DFT results

With GGA-PBEsol, we obtain for Sn2GeSi (Pmm2) (remark: doubtful: it includes the strain energy of another functional's geometry) an energy of formation of 0.12 eV/atom.
With GGA-PBEsol, we obtain for the W-Ni-Al compound WNi2Al (Fm-3m) (on the lattice of WRu2Al) a net moment of 0.00 μB/atom.
Calculations on lead titanium oxide (PbTiO3) (Pm-3m) (at 8 GPa) with PET-OMAD-S (machine-learned potential) yield a volume of 11.6 Å³/atom. In experiments on PbTiO3 (P4mm) at ambient pressure, the volume is 12.66 Å³/atom (90 K, diffraction).
With GGA-PBE, we obtain for cobalt nickel silicide (CoNi2Si6) (Immm) (-0.5% biaxial strain in the (001) plane) a density of states within about 0.2 eV of the Fermi level of 0.144 states/eV per atom.
Calculations on scandium lead bismuth oxide (ScPb2BiO6) (Fm-3m) (on the lattice of ScPb2TaO6) with HSE06 hybrid DFT yield a calculated smallest direct gap of 3.714 eV.
With DFT-LDA, we obtain for cobalt nickel silicide (Co3NiSi8) (Cmmm) (+1% uniaxial strain along [010]) a density of states within about 0.4 eV of the Fermi level of 0.264 states/eV per atom.
With DFT-LDA, we obtain for a sheet of InS an electron affinity of 4.66 eV.
Calculations on potassium tantalum niobium oxide (K2TaNbO6) (P4mm) (-2% biaxial strain in the (001) plane) with GGA-PBE (remark: doubtful) yield a hole mass (harmonic mean over directions) of 1.681 m_e.
Calculations on sodium ytterbium selenide (NaYbSe2) (R-3m) with GGA-PBEsol (remark: without LO-TO splitting) yield a top optical phonon of 187 cm-1. Measurements on it find a highest zone-centre phonon of 172.8 cm⁻¹ (single crystal, 3.3 K, Raman).
Calculations on ZrIr4Ga (F-43m) with AM05 yield a calculated band gap of 0.00 eV.
With GGA-PBEsol, we obtain for wurtzite AlAs (P6_3mc) (on the lattice of GaAs) (remark: without LO-TO splitting) a top optical phonon of 356 cm-1. In experiments on unstrained AlAs (zinc blende, F-43m), the highest zone-centre phonon is 363 cm⁻¹ (Raman).
With GGA-PBE, we obtain for Ba3SeTe2 (P-6m2) a hole mass (harmonic mean over directions) of 0.451 m_e, a shear modulus (Hill average) of 15.78 GPa, a Young's modulus (Hill average) of 40.20 GPa, an elastic constant C11 of 46.80 GPa and an elastic constant C12 of 20.30 GPa.
Calculations on YP (Fm-3m) with optB86b-vdW (remark: doubtful: it includes the strain energy of another functional's geometry) yield an energy of formation of -1.73 eV/atom. Experiment gives YP (Fm-3m) a formation enthalpy of -73.7 kcal/mol (NaCl type).
With MACE-MPA-0 (machine-learned potential), we obtain for niobium chromium selenide (NbCrSe2) (P-6m2) (+1% biaxial strain in the (10-10) plane) (remark: not the ground state) an energy relative to the unstrained cell of 2.747 meV/atom and a mean in-plane stress, positive in tension of 1.940 GPa.
Calculations on barium lead titanium oxide (BaPbTi2O6) (Amm2) (on the lattice of BaPbSn2O6) with GGA-PBE (remark: doubtful) yield a hole mass (harmonic mean over directions) of 1.511 m_e.
With GGA-PBEsol, we obtain for the Ta-Nb-Co compound TaNb2Co3 (P4/mmm) (spins alternating (110) planes) a density of states within about 0.4 eV of the Fermi level of 1.151 states/eV per atom, a largest spin moment on one atom of 1.191 μB and an energy relative to the ferromagnetic start of -14.47 meV per Co atom.